DFT results

Q: What does r²SCAN give for VPd7 in I4/mmm, tetragonal (+1% strain applied along the [110] axis)?
A: The calculated band gap is 0.00 eV.

Q: What does r²SCAN give for NbV2 in Fd-3m, cubic?
A: The lowest ω_opt(Γ) (< 0 if imaginary) is 187.4 cm⁻¹.

Task: estimate the r²SCAN result for Heusler FeCo2Ge in Fm-3m, cubic.
Answer: lattice constant a 5.703 angstrom, ρ_calc 8.821 g/cc, ⟨dNN⟩ 2.470 angstrom, min. Ge–1NN distance 2.470 angstrom and longest Ge bond length in the first coordination shell 2.470 angstrom
In experiments on FeCo2Ge (Fm-3m), a = 5.743 Å (powder X-ray diffraction).

Q: What does PET-OMAD-S (machine-learned potential) give for AgSnF6 in P-1?
A: The average volume per atom is 15.3 A^3/atom.
Measurements on it find a volume of 14.73 Å³/atom (diffraction).

Q: What does r²SCAN give for BaSrSb2O4Cl2 in Amm2?
A: The ρ_calc is 5.005 g/cc, the ⟨dNN⟩ is 2.402 angstrom, the lattice constant a is 5.497 angstrom, the length of lattice vector b is 5.757 angstrom, the lattice constant c is 12.65 angstrom and the average bond length from Sr to its 4 closest atoms is 2.564 angstrom.

Task: estimate the DFT-LDA result for HBr phase III (1 GPa).
Answer: calculated band gap 3.84 eV

Q: What does HSE03+SOC give for CaIn2Te4 in Cccm, orthorhombic?
A: The calculated band gap is 1.26 eV.

Task: estimate the mBEEF result for hcp Co in P6_3/mmc, hexagonal (+1% strain applied along the [1-100] axis).
Answer: average volume per atom 10.5 A^3/atom
When unstrained Co (P63/mmc) is measured, the volume is 11.07 Å³/atom (diffraction).

Task: estimate the r²SCAN result for Cs2AcLaSe4 in P2/m.
Answer: ρ_calc 5.208 g/cc, ⟨dNN⟩ 3.223 angstrom, lattice constant a 7.896 angstrom, length of lattice vector b 4.558 angstrom, lattice constant c 8.797 angstrom and β (conventional cell) 107.4 °

Q: What does HSE06+D3 give for AlBrI2 in Cm, monoclinic?
A: The lattice constant a is 14.24 angstrom, the length of lattice vector b is 4.081 angstrom, the lattice constant c is 6.207 angstrom, the ρ_calc is 3.663 g/cc, the ⟨dNN⟩ is 2.407 angstrom and the β (conventional cell) is 115.0 °.

Task: estimate the r²SCAN result for NaCaAsO4 in I-4, tetragonal.
Answer: ρ_calc 2.767 g/cc, ⟨dNN⟩ 1.858 angstrom, lattice constant a 4.865 angstrom, lattice constant c 10.24 angstrom and Ca-site bond length averaged over the 4 nearest neighbours 2.229 angstrom

Task: estimate the HSE result for Mg2BiN in R-3m, rhombohedral.
Answer: compression modulus 79 GPa